C16H8Br8GaS4Se8 (C2/c): calculated and measured properties

Volume. In the lab it is 19.03 Å³/atom (293 K, diffraction). Calculations give 18.97 Å³/atom with r²SCAN+D3(BJ)-ATM, 18.66 Å³/atom with rVV10 and 18.76 Å³/atom with r²SCAN+D3(BJ).